Computed values

| Crystal | Symmetry | System | Method | Remark | Result | measured |
|---|---|---|---|---|---|---|
| Cu4In3Bi | Pmm2 | - | HSE12 | - | calculated energy band gap 0.00 eV | - |
| HfCo2Al | P4/mmm | - | AM05+SOC | - | magnetization M 0.00 μ_B/atom | HfCo2Al (Heusler): saturation moment per atom 0.205 μB |
| MoWO6 | P4mm | -0.8% uniaxial strain along [110] | HSE06@PBE | - | calculated smallest direct gap 1.617 eV | - |
| BaP3 | P21/c | - | rMS-RPBEl | doubtful | me* 0.82 mₑ | - |
| Zr8Co4SnSb3 | Cm | - | PBEsol+DMFT | - | calculated energy band gap 0.00 eV | - |
| Ti8Co3Ag | P4/mmm | - | GGA-PBEsol | - | electronic density of states near the Fermi level (within about 0.4 eV) 0.882 states/eV per atom; electron spin polarization in an energy window around EF 0.57 %; largest single-site spin moment (m_max) 0.361 μB | - |
| TiPd2Cu4 | C2/m | - | r²SCAN | - | E_form -0.26 eV per atom | - |
| Rb2CuCrCl6 | P-3m1 | spins parallel | GGA-PBEsol | - | a-axis lattice constant 6.916 angstrom; c 5.848 angstrom; calculated density 3.421 g/cm3; average distance from each atom to its closest neighbor 2.580 angstrom | - |
| PtLi7 | Fm-3m | - | GGA-PBEsol | - | average volume per atom 15.2 Å³ per atom | - |
| YLuAu2In4 | Amm2 | - | GGA-PBEsol | - | electronic density of states near the Fermi level (within about 0.2 eV) 0.402 states/eV per atom | - |
| Nb2SiC | P63/mmc | -1% biaxial strain in the (0001) plane | r²SCAN | - | a-axis lattice constant 3.195 angstrom; c 12.45 angstrom; calculated density 6.815 g/cm3; average distance from each atom to its closest neighbor 2.317 angstrom; shortest center-to-vertex distance in the Si coordination polyhedron 2.651 angstrom; longest Si–neighbour distance in the first coordination sphere 2.651 angstrom | - |
| CrPt | Pmma | - | HSE | not the ground state; doubtful: it includes the strain energy of another functional's geometry | E_form 0.37 eV per atom | - |
| AgCuS | Cmcm | -2% biaxial strain in the (001) plane | GGA-PBEsol | - | average volume per atom 17.3 Å³ per atom | unstrained AgCuS (Cmcm): volume 18.00 Å³/atom (diffraction) |
| ScGaInAlN4 | Pm | - | GGA-PBEsol | - | GH 66.27 GPa; VRH Young's modulus 175.3 GPa; Hill-averaged Poisson ratio 0.323; longitudinal wave velocity of the polycrystalline aggregate 7.056 km s⁻¹; vt (polycrystal) 3.610 km s⁻¹ | - |
| Hf3ZrO8 | I-42m | -1% biaxial strain in the (001) plane | GGA-PBEsol | - | calculated smallest direct gap 4.441 eV | - |
| ZrTiMo2Si2 | Pmn21 | on the lattice of HfZrMo2Si2 | GGA-PBEsol | - | electronic density of states near the Fermi level (within about 0.4 eV) 0.530 states/eV per atom; GH 94.45 GPa; VRH Young's modulus 237.7 GPa; Hill-averaged Poisson ratio 0.258; longitudinal wave velocity of the polycrystalline aggregate 6.645 km s⁻¹; vt (polycrystal) 3.795 km s⁻¹ | - |